DFT results

## LaSbTe in P4/nmm
r2SCAN+rVV10 results
crystal density: 6.91 g/cc
energy relative to the most stable decomposition products: 6 meV atom⁻¹
cohesive energy: 4.64 eV per atom
electronic DOS g(EF): 0.22 per eV per atom

## zinc-blende magnesium selenide in F4̄3m
r2SCAN+rVV10 results
a-axis lattice thermal conductivity at 300 K (r2SCAN, phonon BTE): 25.40 W/m·K
r2SCAN lattice thermal conductivity κL in the b direction at 300 K from the phonon Boltzmann equation: 25.40 W/m·K
lattice thermal conductivity κL in the c direction at 300 K from the phonon BTE with the r2SCAN functional: 25.40 W/m·K
phonon mean free path at 50% cumulative lattice thermal conductivity at 300 K (BTE, r2SCAN): 84.0 nm
isotope-pure κph at T = 300 K, averaged over directions (BTE, r2SCAN): 27.94 W/m·K
four-phonon (4ph) share of scattering among the phonons responsible for heat transport at 300 K from the Peierls–Boltzmann equation in r2SCAN: 16.3 %

## Fe4CoB2P in I4/mcm
r2SCAN results
highest magnetic moment on any atom: 2.12 Bohr magnetons
saturation magnetization: 1.44 T
magnitude of the spin polarisation P at the Fermi energy: 54 %
energy by which FM order is favored over the best competing order: 6 meV per magnetic atom
expt.: Fe4CoB2P (alloy, tetragonal Cr5B3 type, I4/mcm): saturation moment per atom 0.8387 μB (5 K, SQUID magnetometry)

## CrB-type YSi in Cmcm
r2SCAN, with independent particles results
Im(ñ) of the film at 193 nm: 2.41
optical constant n of the film at a wavelength of 193 nm: 1.57
absorber thickness for OD = 3 at λ = 193 nm: 45 nm

## Y₈C₃N in R3̄m
a calculation of the electrons' pair interaction (RPA screening on LDA's bands) results
electron-electron repulsion parameter μ: 0.62

## Zr₂PbSi₃ in Pmmn
r2SCAN results
modulus of rigidity (G): 64 GPa
Young's modulus: 160 GPa

## Mg₂NbN₃(201̄) slab in C2/c
r2SCAN results
ionisation energy: 5.03 eV

## Mn₄Al₃ in C2/m
r2SCAN results
mean atomic volume: 14.4 Å³ per atom

## Sr₂Ti₂As₂OF₂ in I4/mmm
Meep, on r2SCAN with the gap of HSE06 results
wire-grid extinction ratio (ER) at λ = 365 nm: 19.8 dB
optical transmission through the wire-grid polarizer (WGP) at 365 nm: 69 %

## Y₄Fe₂InGe₄ in C2/m
r2SCAN results
highest magnetic moment on any atom: 2.81 Bohr magnetons
saturation magnetization: 0.26 T
magnitude of the spin polarisation P at the Fermi energy: 26 %
energy by which FM order is favored over the best competing order: 14 meV per magnetic atom

## Li₅Mg₂Ag₅(310) slab in C2/m
r2SCAN results
E_surf: 0.77 J/m^2

## ZnBeO₂ in Pna2₁
r2SCAN results
incompressibility: 183 GPa

## Sc₃AlC₄ in Immm
r2SCAN results
electrical resistivity of a square nanowire 8 nm wide at 300 K (r2SCAN, with any SOC correction): 40.9 μΩ·cm
electron Drude lifetime τD at T = 300 K from r2SCAN, with spin–orbit correction if any: 18.5 fs
electrical resistivity due to phonon scattering at 77 K in the Ziman approximation, using r2SCAN with any correction for spin-orbit interaction: 0.99 μΩ·cm
intraband plasma energy at the r2SCAN level: 3.30 eV
relative increase in electron-phonon resistivity with temperature at 300 K in r²SCAN (spin-orbit correction included, if any): 0.501 % per K
resistivity anisotropy ρ_max/ρ_min (r2SCAN, with any spin-orbit correction): 1.35

## 9R-BaGeO3 in R-3m
Boltzmann equation in r2SCAN results
relative coherence contribution to the lattice thermal conductivity at 300 K (BTE, r2SCAN): 7.08 %
κL,max/κL,min (r2SCAN, 300 K): 1.03
minimum over directions of the r2SCAN lattice thermal conductivity (LTC) at 300 K: 5.06 W/m·K
mean relative phonon linewidth at 300 K (r2SCAN): 2.2 %
κl,avg (300 K, phonon BTE, r2SCAN): 5.11 W/m·K

## MnVO₄ in Imma
HSE06 results
highest magnetic moment on any atom: 3.28 Bohr magnetons
saturation magnetization: 0.00 T
energy by which FM order is favored over the best competing order: -42 meV per magnetic atom

## Ti₂NbBi in P4₂/mmc
r2SCAN results
magnetic moment per atom: 0.45 μ_B/atom

## LaFe₉Si₄ in I4/mcm
r2SCAN+DMFT at 600 K with a fixed double counting results
sensitivity of the electrical resistivity to a factor-of-ten decrease in the assumed scattering rate: 9 %
paramagnetic PF (DMFT, 600 K): 0.0 μW/(cm K²)
electronic contribution to the thermal conductivity of the paramagnetic phase at 600 K (DMFT): 11.9 W/m·K

## Nd₂CdO₂Se₂ in P4₂/nmc
r2SCAN+rVV10 results
mean atomic volume: 21.2 Å³ per atom

## NiAsO3 in P21/c, temperature: 300
r2SCAN+U results
remark: without scattering by spins
lattice thermal conductivity along the most conductive direction at 300 K (BTE, r2SCAN+U): 1.35 W/m·K
average lattice thermal conductivity of the isotopically pure crystal at 300 K (BTE, r2SCAN+U): 1.11 W/m·K
κL along a at 300 K (BTE, r2SCAN+U): 1.16 W/m·K
b-axis κL at 300 K from the phonon BTE with r2SCAN+U: 0.84 W/m·K
κph ∥ c (300 K, BTE, r2SCAN with Hubbard U): 1.35 W/m·K

## In₇Te₁₀ in R32
HSE06 results
theoretical smallest direct gap: 1.73 eV
theoretical E_gap with SO coupling: 1.56 eV

## Ba₂CuGeSi₂ in Pmm2
r2SCAN+rVV10 results
formation energy per atom: -0.51 eV per atom

## Ni₄BeZn₃ in P4/mmm
r2SCAN results
mean atomic volume: 10.8 Å³ per atom

## Zr₂Mo₂C₃ in R3̄m
r2SCAN results
ωp,mid/ωp,max (principal values): 1
solar absorptivity of a planar surface: 45 %
luminous transmittance in daylight (10 nm film): 28 %
quasi-static Q_LSPR (−ε1/ε2) at 633 nm: 0.00
reflectance R at λ = 633 nm: 46 %
polarization-dependent reflectance difference (633 nm): 12 points

## LiAl(CN2)2 in Pbcn
r2SCAN results
formation energy per atom: -0.65 eV per atom